Formula & Space group & Theory & Average volume per atom [A^3/atom] & measured \\
\hline
YNi$_{3}$H & P6$_{3}$/mmc, hexagonal & r2SCAN & 11.7 & - \\
Pt$_{5}$AlP & P4/mmm, tetragonal & r2SCAN & 14.9 & - \\
SnWO$_{4}$ & Cc, monoclinic & r2SCAN & 13.8 & SnWO4 (Pnna): volume = 13.65 Å³/atom (diffraction) \\
ordered Hf$_{0.5}$Zr$_{0.5}$Cl$_{3}$ & P-31m, trigonal & r2SCAN+D4 & 26.9 & - \\